## ilmenite-type MgSnO3 (R-3)
PET-OMAD-S (machine-learned potential) results
average volume per atom: 11.3 Å3/atom

## monoclinic Hf4Zr2C3N3 (Cm), (010) in-plane biaxial strain of -1.2%
MACE-MPA-0 (machine-learned potential) results
average volume per atom: 12.0 Å3/atom

## CuPt-ordered Ga2PAs, at 1 GPa
PBE results
average volume per atom: 21.9 Å3/atom

## rhombohedral Ni4Zn (R-3m), under uniaxial strain of -1.6% in the [0001] direction
PBE results
average volume per atom: 11.3 Å3/atom

## rhombohedral Co2NiCu2 (R3m), (0001) in-plane biaxial strain of -1.5%
PBEsol results
average volume per atom: 10.5 Å3/atom

## AlIn5P6 (Cm)
PBE results
average volume per atom: 25.3 Å3/atom

## tetragonal AgAuCo2In8 (P422)
PET-OMat-S (machine-learned potential) results
average volume per atom: 20.8 Å3/atom

## monoclinic Sn2GeSi5 (Cm), under uniaxial strain of +1.6% in the [001] direction
PET-OMat-S (machine-learned potential) results
average volume per atom: 24.4 Å3/atom

## hexagonal KMo2AgC2 (P-6m2), under uniaxial strain of +1.5% in the [0001] direction
PW91 results
average volume per atom: 16.0 Å3/atom

## tetragonal Pb2ScTaO6 (P4/mmm), at 8 GPa
SevenNet-0 (machine-learned potential) results
average volume per atom: 13.1 Å3/atom

## A15 V3Si, (111) in-plane biaxial strain of +0.5%
PET-MAD-S 1.6 (machine-learned potential) results
average volume per atom: 12.9 Å3/atom
observed: unstrained V3Si (Pm-3n): volume = 13.15 Å³/atom (diffraction)

## WMoSe3Te (P3m1), -2.25% uniaxial strain along [1-100]
LDA results
average volume per atom: 20.1 Å3/atom